Calculated properties

* Fe5Pd (Cmmm, orthorhombic): r²SCAN atomic volume 12.5 Å³ per atom
* O6Pb3Ti (C2/m, monoclinic): G₀W₀@r2SCAN (with r2SCAN's spin-orbit coupling added) calculated Eg^dir (G0W0+SOC) 2.27 eV, calculated difference between the direct and fundamental band gaps (G0W0+SOC) 0.08 eV
* chalcopyrite-type P2SiZn: the study of doping limits (r2SCAN, against HSE06's band edges) p-type doping limit above the VBM -0.08 eV, depth of the n-type pinning level below the bottom of the conduction band -0.066 eV
* AsOYZn (P4/nmm, tetragonal): r2SCAN+rVV10 CB to CB+1 separation ΔE at the CBM k-point 0.02 eV, minimum splitting between the top two valence bands near the VBM 0.00 eV, minimum eigenvalue of the hole effective-mass tensor 0.29 m_0, largest principal effective mass of holes 1.74 m_0, energy separation between the VBM and the opposite-spin valence band edge 0.00 eV, splitting between the top two valence bands at the VBM 0.62 eV
* Lu8Y7BiO24 (P-3m1), (10-11) surface: r²SCAN γ_surf 1.46 J m-2
* CuSb3Ti5 (P63/mcm, hexagonal): r2SCAN+rVV10 atomic volume 17.3 Å³ per atom
* LaN2 (C2/c, monoclinic): r²SCAN incompressibility 108 GPa
* Ga8N3OTi12 (R32, rhombohedral), non-spin-polarized: r²SCAN heat of formation -1.10 eV per atom
* Ir2Zr (Fd-3m, cubic): r²SCAN calculated density 15.69 g cm⁻³, energy above the convex hull of competing phases 117 meV atom⁻¹, cohesive energy per atom 7.39 eV per atom, DOS at the Fermi level 0.88 per eV per atom
* Ba3O5Sc2Se (P4/mmm, tetragonal): HSE06 calculated minimum direct band gap 3.58 eV, calculated band-gap energy (incl. SOC) 3.28 eV
* AsInSe (Pm, monoclinic): r2SCAN+rVV10 magnetic moment per atom 0.00 Bohr magnetons per atom
* Al4BaSe7 (Pmn21, orthorhombic): r²SCAN shear modulus μ 16 GPa, Young's modulus (Y) 40 GPa
* α-As4S4, As_i defect: the study of a defect in HSE06 (with r2SCAN+rVV10's lattice and size correction) donor level below the CBM (HSE06) 1.57 eV, HSE06 defect acceptor level above the VBM 1.17 eV, depth of the deepest CTL from the closest band edge (HSE06 hybrid functional) 1.17 eV
* CoTe2 (P-3m1): r2SCAN+rVV10 atomic volume 22.5 Å³ per atom; vs measured: CoTe2 (Pnnm): volume = 21.60 Å³/atom (diffraction)
* ordered Ga0.5Al0.5N (P3m1, trigonal): HSE06+D3 magnetic moment per atom 0.00 Bohr magnetons per atom
* alpha-Bi2O5Se (Aem2, orthorhombic): r2SCAN+rVV10 heat of formation -1.26 eV per atom; vs measured: formation enthalpy = -884.5 kJ/mol (298.15 K, determinations scatter widely, none recommended, decomposition vapour pressure)
* Ba2InO3F (P4/nmm): HSE06 calculated minimum direct band gap 4.47 eV, calculated band-gap energy (incl. SOC) 3.62 eV, calculated density 6.25 g cm⁻³, energy above the convex hull of competing phases -14 meV atom⁻¹; vs measured: band gap = 4.28 eV (powder, diffuse reflectance)
* PdSn(101) slab (Pnma, orthorhombic): r²SCAN (remark: on (101), next to Pd and Sn) EFS(H2 dissociation, adjacent fragments, r²SCAN) 0.24 eV
* AgGaTe2 (I-42d), (110) surface: the study of adsorption in HSE06+D4 (starting from r2SCAN's structures) ΔE_ads(CO) at the HSE06-D4 level -0.26 eV
* Hf2GaSb3 (P-4m2): r²SCAN magnetic moment per atom 0.00 Bohr magnetons per atom
* Ga3IrTb(111) slab (Pm-3m, cubic): r²SCAN γ_surf 1.41 J m-2
* MgS4Sm2 (Fd-3m, cubic): r²SCAN calculated density 4.14 g cm⁻³, energy above the convex hull of competing phases 60 meV atom⁻¹
* AgFe4 (Fmmm, orthorhombic): r²SCAN highest magnetic moment on any atom 2.96 μB, spontaneous magnetization 1.98 T, Fermi-level spin polarization magnitude 52 %, energy advantage of parallel spin alignment over the best alternative arrangement 10 meV per magnetic atom
* AlSr4Zn3 (Pmm2, orthorhombic): r²SCAN calculated density 3.74 g cm⁻³, energy above the convex hull of competing phases 19 meV atom⁻¹, cohesive energy per atom 2.09 eV per atom, DOS at the Fermi level 0.75 per eV per atom